DFT (PBE) run on ordered Mg0.125Cd0.375Zn0.5O in P3m1, #156 finished: formation energy = -1.38 eV/atom
RPBE run on LiCoF4 in P21/c, -2% uniaxial strain along [100] (remark: not the ground state) finished: largest spin moment on one atom = 3.104 μB [lab value: unstrained LiCoF4 (P21/c): ordered moment = 3.62 μB (for Co, 2 K, neutron powder diffraction)]